DFT results

Experimentally, GaSb (F-43m) has a bulk modulus of 56.5 GPa. Calculations on wurtzite GaSb with r2SCAN+D3(BJ) yield a compression modulus of 57 GPa.
Experimentally, CdO (Fm-3m) has a volume of 12.95 Å³/atom (diffraction). With PBE, we obtain for wurtzite CdO (P63mc) a volume per atom of 17.1 Å³/atom.
With Stillinger-Weber (force field), we obtain for Cd$_4$SSe$_5$Zn$_2$ (P3m1, trigonal) ((0001)-plane biaxial strain: -1.5%, cell clamped out of plane) a strain energy of 5.499 meV atom⁻¹ and a direction-averaged in-plane stress σ$_{ip}$ (positive for tension) of -2.368 GPa.
Calculations on LiMg (P-6m2) (-1.5% biaxial strain in the (10-10) plane) with CHGNet 0.3.0 (machine-learned potential) yield a lowest zone-center optical phonon frequency (negative if imaginary) of 129.1 1/cm.
Calculations on CoNi4Si10 (R-3m) with PBE yield a unit-cell edge length a of 3.832 Å, a lattice constant c of 46.91 Å, a ρ of 4.799 g/cc, an average nearest-neighbor distance of 2.327 Å, a minimum first-shell distance around Ni of 2.334 Å and a longest center-to-vertex distance in the Ni coordination polyhedron of 2.394 Å.
With HSEsol, we obtain for Ba2HfVO6 (P4/mmm) a largest local magnetic moment (spin contribution) of 0.975 μB.
With PBE+D4, we obtain for the copper indium gallium oxide Cu$_2$InGaO$_4$ (P$\bar{3}$m1, trigonal) (biaxially strained by -1.2% in the (0001) plane) a volume per atom of 12.3 Å³/atom.
Calculations on Pd (Fm$\bar{3}$m, cubic) (at 3 GPa) with LDA yield an electronic DOS in a window of about ±0.2 eV centered on the Fermi energy of 2.163 states/eV per atom and a mean Fermi speed of 2.963 10⁵ m/s.
Calculations on HfPtS$_2$Se$_2$ (Pm, monoclinic) (-3% [010] uniaxial strain, lateral dimensions fixed) with PBE+D3(BJ) yield a theoretical smallest direct gap of 0.512 eV.
Experimentally, unstrained BW (I41/amd) has a volume of 10.27 Å³/atom (diffraction). With MACE-MPA-0 (machine-learned potential), we obtain for alpha-BW (I4$_1$/amd, tetragonal) (biaxially strained by -0.8% in the (001) plane) a volume per atom of 10.4 Å³/atom.
As measured, unstrained CsMgCl3 (P63/mmc) has a band gap of 8.5 eV. Calculations on hexagonal CsMgCl3 (P63/mmc) (-0.5% biaxial strain in the (0001) plane) with PBE0@PBE yield a theoretical VBM–CBM gap of 7.24 eV.
Calculations on SrSnO2 (P4mm) with optB88-vdW (remark: doubtful: the cell is unstable against strain in DFT) yield a polycrystalline shear modulus in the Voigt-Reuss-Hill approximation of 19.95 GPa, a modulus of elasticity (Hill average) of 51.44 GPa, a stiffness matrix element C11 of 94.32 GPa, a stiffness matrix element C12 of 71.64 GPa, a stiffness matrix element C13 of 34.95 GPa and a stiffness matrix element C33 of 27.38 GPa.